{"compound": "YSc2AlN4", "space_group": "R3m", "system": "neutral vacancy on the nitrogen sublattice (next to 3 Sc and 3 Y), pure-element reservoirs, 32-atom supercell", "method": "MACE-MPA-0 (machine-learned potential)", "energy of formation [eV]": 3.39}
{"compound": "Sc2InN3", "space_group": "P-3m1", "system": "Hf substituting for Sc (site 1 of 2), 1 in 12", "method": "PBE", "unit-cell parameter a [Å]": 3.244, "unit-cell edge length c [Å]": 15.85, "mean dopant-site bond length (CN = 6) [Å]": 2.225, "change in cell volume per atom [%]": 0.104}
{"compound": "antimony telluride (Sb2Te3)", "system": "two-dimensional structure", "method": "LDA", "theoretical band gap [eV]": 0.72}
{"compound": "Pt3Zn3Ge2", "space_group": "Pm", "system": "magnesium dopant on a zinc site (next to 5 Pt and 1 Zn), x_Mg = 8.33%", "method": "r2SCAN", "electronic DOS in a window of about ±0.4 eV centered on the Fermi energy [states/eV per atom]": 0.304}
{"compound": "In2SiS", "space_group": "R3m", "system": "(11-20) surface, 6.4 Å film", "method": "LDA", "valence band maximum below the vacuum level [eV]": 5.11}
{"compound": "WMoN2(11-20) surface", "space_group": "P3m1", "system": "slab thickness = 8.7 Å", "method": "LDA", "theoretical band gap [eV]": 0.00}
{"compound": "ruthenium dioxide (RuO2)", "space_group": "P42/mnm", "system": "(001) facet, slab thickness = 7.7 Å", "method": "r²SCAN+rVV10", "E_vac − EF [eV]": 4.44, "expt.": "RuO2 (P42/mnm): work function = 5.1 eV"}
{"compound": "halite (sodium chloride)", "system": "(110) facet, slab thickness = 10.1 Å", "method": "PET-OMat-S (machine-learned potential)", "surface energy per unit area [J/m^2]": 0.32, "expt.": "NaCl (Fm-3m): surface energy = 0.3 J/m² (in air, splitting)"}
{"compound": "Al2Ru", "space_group": "Fm-3m", "system": "(110) surface, 10.2 Å film", "method": "SCAN", "electronic DOS in a window of about ±0.2 eV centered on the Fermi energy [states/eV per atom]": 0.424}
{"compound": "SnGeBr2I2", "space_group": "P2/m", "system": "two-dimensional structure, layer count 1", "method": "HSE06@PBE", "valence band maximum below the vacuum level [eV]": 6.35}
{"compound": "TiIrSi2(001) surface", "space_group": "P21/m", "system": "slab thickness = 12.0 Å", "method": "r2SCAN", "surface energy per unit area [J/m^2]": 1.88}
{"compound": "ThO2", "space_group": "Fm-3m", "system": "N substituting for O, 1 in 16", "method": "HSE06", "theoretical widest DOS gap near the Fermi level EF [eV]": 4.934, "theoretical energy separation between the highest filled and lowest empty states [eV]": 0.000, "net spin magnetisation per cell [μB]": 1, "maximum spin magnetic moment on a single atom [μB]": 0.644, "expt.": "undoped ThO2 (fluorite (cubic), Fm-3m): band gap = 5.4 eV (single crystal, spectroscopic ellipsometry)"}